LDA run on WS2 (P63/mmc), sheet, 3 layers finished: electron affinity = 4.38 eV; vs expt.: WS2 (R3m): electron affinity = 3.62 eV (film, 1 layer, inverse photoemission with UPS)
revPBE+D3 run on In2SeS (R3m) (remark: doubtful: it includes the strain energy of another functional's geometry) finished: energy of mixing from InSe and InS in the R3m structure = 7.398 meV/atom
RPBE run on Ag3Cd (P63/mmc), (0001) slab, 4.8 Å slab (remark: doubtful) finished: density of states within about 0.2 eV of the Fermi level = 0.394 states/eV per atom
PBE run on BaB2S4 (Cc), neutral vacancy on the B sublattice (3-fold site), periodic cell with 28 atoms finished: net spin moment of the cell = 1 μB, largest spin moment on one atom = 0.274 μB
PBE run on MnP-type ZrTe (Pnma), (100) surface, 7.4 Å film finished: density of states within about 0.2 eV of the Fermi level = 0.671 states/eV per atom
PBE run on AlGa3Sb4 (P-43m), neutral Cu interstitial, 32-atom cell finished: largest shift of a host atom = 0.100 Å
r2SCAN run on δ-titanium nitride finished: density of states within about 0.2 eV of the Fermi level = 0.413 states/eV per atom, mean Fermi velocity = 7.238 10⁵ m/s
PBEsol run on fcc aluminum, (111) slab, 16.2 Å slab finished: mean distance to the nearest neighbour = 2.842 Å, distance between the film's outermost nuclei = 14.03 Å, shortest distance between two atoms = 2.842 Å
PET-OMat-S (machine-learned potential) run on Cs4Au7Sn2 (R-3m), In substituting for Au (6-fold site), 1 in 14 finished: substitution energy = 0.60 eV
PBE run on GST124, neutral vacancy on the Te sublattice (next to 3 Ge and 3 Sb) in a sheet, periodic cell with 28 atoms (remark: doubtful) finished: electron affinity = 4.91 eV
PBEsol run on Hf2Ge (I4/mcm), Zr substituting for Hf, 6.25% Zr finished: density of states within about 0.4 eV of the Fermi level = 0.439 states/eV per atom
PBEsol run on Li6VCl8 (Fm-3m) finished: largest spin moment on one atom = 2.479 μB
PBE run on InSc2BN4 (Cm) (remark: doubtful: it includes the strain energy of another functional's geometry) finished: formation energy = -0.75 eV/atom
r2SCAN+D3(BJ) run on β-zirconium nitride chloride, S replacing Cl, sublattice concentration 1/8 finished: lattice constant a = 3.603 Å, lattice constant c = 27.51 Å, mean distance from the doped site to its 6 nearest neighbours = 2.849 Å, change in volume per atom = -0.240 %
PBEsol run on tetragonal tungsten disilicide (I4/mmm), (110) slab, 11.3 Å slab finished: mean distance to the nearest neighbour = 2.537 Å, distance between the film's outermost nuclei = 9.151 Å, shortest distance between two atoms = 2.496 Å
r2SCAN run on WSiC2 (R3m), Ga replacing Si, 25% Ga doping finished: lattice constant a = 3.149 Å, lattice constant c = 16.66 Å, mean distance from the doped site to its 4 nearest neighbours = 2.038 Å, change in volume per atom = 2.480 %
r2SCAN run on Lu3Sc5Te (P-62m) finished: volume = 25.9 Å³/atom
r2SCAN run on ordered Ga0.5Al0.5N (Cm), neutral Ga-on-Al antisite defect (site 2 of 3), 36 atoms per supercell, pure elements as reference finished: formation energy = 1.97 eV
PBEsol run on IGZO (R3m), (11-20) slab, 6.6 Å slab finished: mean distance to the nearest neighbour = 1.938 Å, distance between the film's outermost nuclei = 5.232 Å, shortest distance between two atoms = 1.850 Å
HSE06 run on boron phosphide (P63/mmc), sheet, 3 monolayers finished: computed band gap = 0.56 eV; vs expt.: bulk BP (zincblende, F-43m): band gap = 2.1 eV (300 K)
r2SCAN+D3(BJ) run on BiSb3Te6 (Cm), neutral Sb vacancy (site 3 of 3), 30-atom cell, from the pure elements finished: formation energy = 1.21 eV
LAK run on ordered Sc0.8Al0.2N (Immm), (010) slab, 4.4 Å slab finished: computed smallest direct gap = 1.445 eV
rev-vdW-DF2 run on 2Ha-tantalum diselenide, neutral O interstitial defect, Ta-rich case, periodic cell with 24 atoms (remark: doubtful: it includes the strain energy of another functional's geometry) finished: formation energy = -1.47 eV
PBEsol run on ScTaGaAl (Pmm2), (110) slab, 4.7 Å slab finished: mean distance to the nearest neighbour = 2.731 Å, distance between the film's outermost nuclei = 2.687 Å, shortest distance between two atoms = 2.560 Å